According to HSE06, Ge4S7O [P1] has a bulk modulus K of 21 GPa. According to GGA-PBEsol, ThSi2-type yttrium disilicide (+3% (110) biaxial strain) (remark: without LO-TO splitting) has a highest optical phonon frequency at Γ of 411 cm-1. According to HSEsol, Zr3S5Se [Cm] (keeping the Sn3S5Se lattice) has a theoretical band gap of 1.49 eV. Measurements on DyVO4 (I41/amd) find an ordered moment of 9 μB (for Dy, 1.85 K). According to HISS, zircon-type dysprosium vanadate has a maximum site-projected spin moment of 4.936 μ_B. According to PET-OMat-S (machine-learned potential), CaMgAuAl [Cmc2_1] has an arithmetic mean of the Voigt and Reuss shear moduli of 28.36 GPa, an E_VRH of 72.37 GPa, a ν (Hill average) of 0.276, a polycrystalline P-wave velocity of 4.123 km s⁻¹, a transverse acoustic velocity v_T in polycrystalline form of 2.293 km s⁻¹ and a Θ_D (elastic) of 270.5 K. According to r²SCAN, AgSb3S6 [C2/m] has an average first-shell bond length around the Sb site of 2.848 Å. Measurements on HgZnC4N4S4 (I-4) find a volume of 19.51 Å³/atom (293 K, diffraction). At the vdW-DF3-opt1 level, HgZnC4N4S4 [I-4] (remark: doubtful: it relaxed to a cell whose proportions differ from the given one's by over 8%) shows an average volume per atom of 18.2 Å^3/atom. According to LDA, In3AlSbAs3 [Amm2] has a Θ_D (elastic) of 249.2 K. At the GGA-PBEsol level, LuCuGa [P63/mmc] shows a bulk resistivity × MFP, directional mean of 10.46 10⁻¹⁶ Ω m², a ρλ perpendicular to the c-axis of 14.86 10⁻¹⁶ Ω m², a ρ_0λ along c of 6.574 10⁻¹⁶ Ω m², a ν (Hill average) of 0.244, a polycrystalline P-wave velocity of 4.253 km s⁻¹ and a transverse acoustic velocity v_T in polycrystalline form of 2.476 km s⁻¹. According to optB86b-vdW, Zr5C2N3 [P-6m2] has a formation enthalpy of -1.07 eV per atom. At the MACE-MPA-0 (machine-learned potential) level, HfInN2 [P4/mmm] shows a Γ-point frequency of the computational cell's topmost phonon branch of 413.2 cm-1 and an alloy formation enthalpy from the Fm-3m parent compounds HfN and InN of 162.4 meV/atom. According to PET-OMat-S+D3(BJ) (machine-learned potential), Ba2PtSe [R-3m] (remark: without LO-TO splitting) has a highest optical phonon frequency at Γ of 126 cm-1. At the mBEEF level, Ta2WSi2 [P4/mbm] shows an average volume per atom of 14.8 Å^3/atom. At the WC level, La2YLuO6 [P2_1/c] shows an electron effective mass of 1.70 mₑ. According to AM05, KBr2 [C2/m] (+1.5% (100) biaxial strain) has an average volume per atom of 42.9 Å^3/atom. According to LDA, BaPdInAl [R3m] has an average volume per atom of 25.4 Å^3/atom. According to optB86b-vdW, Fe4Ir [I4/m] (+3% uniaxial strain along [110]) has a DOS within ~0.2 eV of E_F of 0.892 states/eV per atom, a spin polarisation of the electronic states near the Fermi level of 10.64 % and a maximum site-projected spin moment of 2.574 μ_B. When La2O3 (P-3m1) is measured, the electronic permittivity is 4 (refractive index squared) and the refractive index is 2.03 (at 589 nm, only one index listed). According to r2SCAN+D3(BJ), A-type lanthanum(III) oxide has a lowest q = 0 optical phonon frequency ν_opt (minus sign if imaginary) of 104.1 cm-1, a mean electronic dielectric constant ε_∞ of 4.465, a long-wavelength refractive index n_∞ averaged over polarisation directions of 2.113 and a double refraction (n_e − n_o) of -0.026. According to MACE-MPA-0 (machine-learned potential), TiFeCoSi [F-43m] (+0.75% (001) biaxial strain) has a lowest q = 0 optical phonon frequency ν_opt (minus sign if imaginary) of 234.5 cm-1. At the AM05 level, CaCdOSe [P6_3mc] shows a harmonic average of the effective mass of holes over crystal directions of 0.356 mₑ. According to HISS+SOC, Hg2Mg2S3Se [Pmm2] has an electron effective mass of 0.19 mₑ. In experiments on ScVO4 (I41/a), the highest zone-centre phonon is 826.1 cm⁻¹ (powder, Raman). According to PET-OMAD-S (machine-learned potential), ScVO4 [P2/c] (remark: without LO-TO splitting) has a highest optical phonon frequency at Γ of 838 cm-1. According to r2SCAN+D3(BJ), Hf2WPd [Cmmm] has an average volume per atom of 17.9 Å^3/atom. According to r²SCAN, W3Mo [Fm-3m] has a mean Fermi velocity ⟨v_F⟩ of 6.232 10⁵ m/s, a polarization-averaged intraband plasma energy of 7.274 eV and a bulk resistivity × MFP, directional mean of 8.696 10⁻¹⁶ Ω m².